DFT results

We ran hybrid DFT (HSE06) on delafossite ScCuO2 (R-3m) and found that its theoretical largest spacing between adjacent energy levels near the Fermi level is 3.627 eV and its theoretical HOMO-LUMO energy gap ΔE_HL is 3.627 eV. In the lab, ScCuO2 (R-3m) shows an optical gap of 3.88 eV (3-layer polytype, powder, UV-vis absorption spectra).
We ran DSH on a neutral Sn-on-Ca antisite (8-fold site) in Ca2SnS4 (Ama2) (28-atom cell) and found that its theoretical largest spacing between adjacent energy levels near the Fermi level is 3.551 eV and its theoretical HOMO-LUMO energy gap ΔE_HL is 3.551 eV. Experiment gives undoped Ca2SnS4 (orthorhombic) a band gap of 2.32 eV.
We ran HISS on Pb7S2Se2Te3 (P-1) and found that its theoretical largest spacing between adjacent energy levels near the Fermi level is 0.979 eV and its theoretical HOMO-LUMO energy gap ΔE_HL is 0.979 eV.
We ran DFT (r2SCAN) on MgCdS2 (P3m1) and found that its theoretical largest spacing between adjacent energy levels near the Fermi level is 2.327 eV and its theoretical HOMO-LUMO energy gap ΔE_HL is 2.327 eV.
We ran r2SCANh on BeCdZn2S4 (R3m) and found that its theoretical largest spacing between adjacent energy levels near the Fermi level is 2.904 eV and its theoretical HOMO-LUMO energy gap ΔE_HL is 2.904 eV.
When zinc-site copper in LiNbO3-type zinc metagermanate (R3c) (1 in 8) is calculated with rVV10+U, the theoretical largest spacing between adjacent energy levels near the Fermi level is 1.031 eV and the theoretical HOMO-LUMO energy gap ΔE_HL is 0.000 eV.
When cadmium-site zinc in cadmium diarsenide (I4122) (1 in 8) is calculated with HSEsol, the theoretical largest spacing between adjacent energy levels near the Fermi level is 0.857 eV and the theoretical HOMO-LUMO energy gap ΔE_HL is 0.857 eV. In experiments on undoped CdAs2 (I4122), the band gap is 1.0 eV (approximate value, crystalline).
When a neutral O vacancy (4-fold site) in CaBi2ZrO6 (R3) (30-atom cell) is calculated with DFT-LDA (remark: doubtful), the theoretical largest spacing between adjacent energy levels near the Fermi level is 1.270 eV.
We ran hybrid DFT (HSE06) on copper-site palladium (site 1 of 2) in kesterite-type CZGeS (1 in 8) (remark: doubtful) and found that its theoretical largest spacing between adjacent energy levels near the Fermi level is 1.048 eV, its net spin magnetisation per cell is 1 μ_B and its largest atomic spin magnetic moment is 0.483 μ_B. Measurements on undoped Cu2ZnGeS4 (kesterite, I-4) find an optical gap of 1.85 eV (powder, 298 K, direct-transition Tauc plot, synthesized with 5% sulfur excess, diffuse reflectance).
When the neutral sulfur vacancy (site 2 of 5) in CdHg3ZnS5 (Cm) (30-atom cell) is calculated with DFT (PBEsol), the theoretical largest spacing between adjacent energy levels near the Fermi level is 0.487 eV and the theoretical HOMO-LUMO energy gap ΔE_HL is 0.487 eV.
We ran DFT-LDA on Pd substituting for Sn in pyrite-type SnO2 (Pa-3) (1 in 8) and found that its theoretical largest spacing between adjacent energy levels near the Fermi level is 1.129 eV and its theoretical HOMO-LUMO energy gap ΔE_HL is 1.129 eV. Experimentally, SnO2 (phase not stated) has a band gap of 3.5 eV (approximate value, undoped n-type).
When gallium-site germanium (site 1 of 4) in Ga4Al3P3As4 (R3m) (8.33% Ge) is calculated with hybrid DFT (HSE06), the theoretical largest spacing between adjacent energy levels near the Fermi level is 1.363 eV and the theoretical HOMO-LUMO energy gap ΔE_HL is 0.000 eV.
When silver-site germanium in 3R-silver gallate (1 in 7) is calculated with hybrid DFT (HSE06), the theoretical largest spacing between adjacent energy levels near the Fermi level is 1.486 eV, the theoretical HOMO-LUMO energy gap ΔE_HL is 0.000 eV, the net spin magnetisation per cell is 1 μ_B and the largest atomic spin magnetic moment is 0.167 μ_B. Experiment gives undoped AgGaO2 (α, delafossite, R-3m) a band gap of 2.38 eV.
We ran hybrid DFT (HSE06) on selenium-site chlorine (site 2 of 3) in Pb3SnSSe3 (Pmm2) (1 in 12) and found that its theoretical largest spacing between adjacent energy levels near the Fermi level is 0.217 eV and its theoretical HOMO-LUMO energy gap ΔE_HL is 0.000 eV.
When a neutral O vacancy (site 3 of 5) in Lu2GeSiO7 (Cm) (33-atom cell) is calculated with BLYP+D3, the theoretical largest spacing between adjacent energy levels near the Fermi level is 4.076 eV and the theoretical HOMO-LUMO energy gap ΔE_HL is 4.076 eV.
When calcium-site lutetium in calcium wolframate (C2/c) (1 in 4) is calculated with DFT (PBEsol) (remark: doubtful: it relaxed to a cell whose proportions differ from the given one's by over 8%), the theoretical largest spacing between adjacent energy levels near the Fermi level is 3.787 eV and the theoretical HOMO-LUMO energy gap ΔE_HL is 0.000 eV.
We ran CAM-B3LYP on cadmium-site zinc in CdHg2Te3 (Cc) (1 in 6) and found that its theoretical largest spacing between adjacent energy levels near the Fermi level is 2.507 eV and its theoretical HOMO-LUMO energy gap ΔE_HL is 2.507 eV.
We ran hybrid DFT (HSE06) on the neutral indium vacancy (next to 1 Ga, 1 S and 4 Te) in In3GaTeS3 (Pm) (32-atom cell) and found that its theoretical largest spacing between adjacent energy levels near the Fermi level is 1.035 eV and its theoretical HOMO-LUMO energy gap ΔE_HL is 0.000 eV.
When antimony-site bismuth (site 2 of 2) in Ga3PAsSb (Cm) (25% Bi) is calculated with r2SCANh (remark: doubtful: the step to a band edge, which was taken from another method's bands, may not hold here), the theoretical largest spacing between adjacent energy levels near the Fermi level is 0.276 eV and the theoretical HOMO-LUMO energy gap ΔE_HL is 0.276 eV.
We ran GW (G₀W₀@r2SCAN) on BaCaGe (Pnma) and found that its theoretical largest spacing between adjacent energy levels near the Fermi level is 0.689 eV and its theoretical HOMO-LUMO energy gap ΔE_HL is 0.689 eV.
When K4PdP2S8 (P-1) is calculated with DFT-LDA, the theoretical largest spacing between adjacent energy levels near the Fermi level is 1.603 eV and the theoretical HOMO-LUMO energy gap ΔE_HL is 1.603 eV.
We ran mTASK on cadmium-site molybdenum in zinc-blende cadmium monosulfide (F-43m) (1 in 16) and found that its theoretical largest spacing between adjacent energy levels near the Fermi level is 2.356 eV and its theoretical HOMO-LUMO energy gap ΔE_HL is 0.703 eV. Measurements on undoped CdS (sphalerite, F-43m) find a band gap of 2.42 eV (298 K).
When α-plumbous oxide (P4/nmm) is calculated with rev-vdW-DF2, the theoretical largest spacing between adjacent energy levels near the Fermi level is 1.307 eV and the theoretical HOMO-LUMO energy gap ΔE_HL is 1.307 eV. Experiment gives PbO (P4/nmm) a band gap of 1.9 eV (tetragonal, indirect).
We ran HSE12s on aluminum-site antimony in aluminum(III) oxide (Pbcn) (1 in 16) and found that its theoretical largest spacing between adjacent energy levels near the Fermi level is 4.729 eV and its theoretical HOMO-LUMO energy gap ΔE_HL is 4.729 eV. Measurements on undoped Al2O3 (α, R-3c) find a band gap of 8.8 eV (direct).